DFT results

When Zr4GeAs7 [Pm] (lattice parameters set to Zr4GeSb7 values) is calculated with LDA, the density of states within about 0.4 eV of the Fermi level is 0.336 states/eV per atom.
When WVS4 [P-3m1] is calculated with r2SCAN+rVV10, the density of states within about 0.4 eV of the Fermi level is 0.147 states/eV per atom, the spin polarisation near the Fermi level is -35.27 % and the largest spin moment on one atom is 0.966 μB.
We ran PBE on Ba4SbNbS8 [C2/m] (+2.4% uniaxial strain along [010], other dimensions held) and found that its density of states within about 0.4 eV of the Fermi level is 0.180 states/eV per atom and its uniaxial stress, positive in tension is 1.878 GPa.
We ran optB88-vdW on ordered Zr0.5Ti0.5SnSe4 [P2/m] and found that its density of states within about 0.4 eV of the Fermi level is 0.317 states/eV per atom.
When Nb2TaCo3 [Cm] is calculated with LDA, the density of states within about 0.4 eV of the Fermi level is 1.038 states/eV per atom.
We ran LDA on Hf3V2Se8Te2 [P3m1] and found that its density of states within about 0.4 eV of the Fermi level is 0.495 states/eV per atom, its spin polarisation near the Fermi level is 54.39 % and its largest spin moment on one atom is 1.404 μB.
When TiNb2N3 [P4/mmm] (lattice parameters set to HfNb2N3 values) is calculated with revPBE, the density of states within about 0.4 eV of the Fermi level is 0.522 states/eV per atom.
We ran LDA on SrNiO2 [Cmcm] (AFM, alternating (100) planes) and found that its density of states within about 0.4 eV of the Fermi level is 0.457 states/eV per atom and its largest spin moment on one atom is 0.186 μB.
We ran RPBE on La5Sb3 [P63/mcm] (remark: doubtful) and found that its density of states within about 0.4 eV of the Fermi level is 1.072 states/eV per atom.
When FeCr2S4 [Fd-3m] (at 5 GPa) is calculated with PBEsol, the density of states within about 0.4 eV of the Fermi level is 1.022 states/eV per atom, the spin polarisation near the Fermi level is -2.02 % and the largest spin moment on one atom is 2.472 μB. In the lab, FeCr2S4 (Fd-3m) at ambient pressure shows an ordered moment of 3.69 μB (for Fe, 4 K, neutron powder diffraction).
We ran PBEsol on Co9S8 [Fm-3m] (+2.25% biaxial strain in the (001) plane) and found that its density of states within about 0.4 eV of the Fermi level is 0.492 states/eV per atom.
We ran r2SCAN on Ta2NbC3 [P-62c] and found that its density of states within about 0.4 eV of the Fermi level is 0.525 states/eV per atom.
When T2-Mo5B2Si is calculated with WC, the density of states within about 0.4 eV of the Fermi level is 0.642 states/eV per atom.
When ordered PtS0.5Se1.5 [P21/m] is calculated with PBE+D3(BJ), the density of states within about 0.4 eV of the Fermi level is 0.220 states/eV per atom.
We ran GFN1-xTB (tight binding) on TaWMo2S8 [Pmm2] (+1.6% uniaxial strain along [001], other dimensions held) and found that its density of states within about 0.4 eV of the Fermi level is 0.308 states/eV per atom, its energy relative to the unstrained cell is 2.265 meV/atom and its uniaxial stress, positive in tension is 2.580 GPa.
We ran PBE on PdIr3GeSi [Pmma] (at a pressure of 12 GPa) and found that its density of states within about 0.4 eV of the Fermi level is 0.524 states/eV per atom.
When CoPd3Si8 [Pmmm] is calculated with PBEsol, the density of states within about 0.4 eV of the Fermi level is 0.251 states/eV per atom.
When MoTiSe3Te [P21/m] (lattice parameters set to HfTiSe3Te values) is calculated with revPBE, the density of states within about 0.4 eV of the Fermi level is 0.433 states/eV per atom.
When Zr5AsPTe4 [R3m] (+1% biaxial strain in the (0001) plane) is calculated with optB88-vdW, the density of states within about 0.4 eV of the Fermi level is 0.352 states/eV per atom.
We ran PBEsol on WCoGe [P-62m] (ferromagnetic configuration) and found that its density of states within about 0.4 eV of the Fermi level is 1.013 states/eV per atom, its spin polarisation near the Fermi level is -14.26 % and its largest spin moment on one atom is 0.694 μB.
When ordered Zr1.5Ti1.5CN2 [Cm] (uniaxially strained by +3% along [010], zero transverse strain) is calculated with r2SCAN+rVV10, the density of states within about 0.4 eV of the Fermi level is 0.345 states/eV per atom.
When ordered NiGe0.25Si0.75 [P21] is calculated with r2SCAN, the density of states within about 0.4 eV of the Fermi level is 0.271 states/eV per atom.
When WMo6C7 [Cm] ((100) biaxial strain, ε∥ = +2%, ε⊥ = 0) is calculated with revPBE, the density of states within about 0.4 eV of the Fermi level is 0.237 states/eV per atom.
We ran WC on Pd5NiTe6 [P-3m1] and found that its density of states within about 0.4 eV of the Fermi level is 0.579 states/eV per atom.
When LaB12Pb [P4/mmm] is calculated with LDA, the density of states within about 0.4 eV of the Fermi level is 0.095 states/eV per atom.
When AlB2Sb3 [P-6m2] is calculated with PBE+D3(BJ), the density of states within about 0.4 eV of the Fermi level is 0.333 states/eV per atom.
We ran PBE on Ca2Cu [Pnma] (+2.4% uniaxial strain parallel to [100]) and found that its density of states within about 0.4 eV of the Fermi level is 0.784 states/eV per atom.
We ran PBE+D3(BJ) on AgSbOS [P3m1] and found that its density of states within about 0.4 eV of the Fermi level is 0.267 states/eV per atom.
When WMnZnAl9 [P-6m2] is calculated with revPBE, the density of states within about 0.4 eV of the Fermi level is 0.435 states/eV per atom, the spin polarisation near the Fermi level is -11.12 % and the largest spin moment on one atom is 1.580 μB.
When corundum-type V2O3 (spin-paired calculation) is calculated with PBE (remark: doubtful), the density of states within about 0.4 eV of the Fermi level is 0.957 states/eV per atom.
We ran r2SCAN+D4 on Al3B5N8 [P3m1] and found that its density of states within about 0.4 eV of the Fermi level is 0.163 states/eV per atom.
When Hf2CN [Pm] (shear strain of +3.6% between the [001] and [100] directions) is calculated with PBE, the density of states within about 0.4 eV of the Fermi level is 0.226 states/eV per atom, the energy relative to the unstrained cell is 9.330 meV/atom and the shear stress is 6.766 GPa.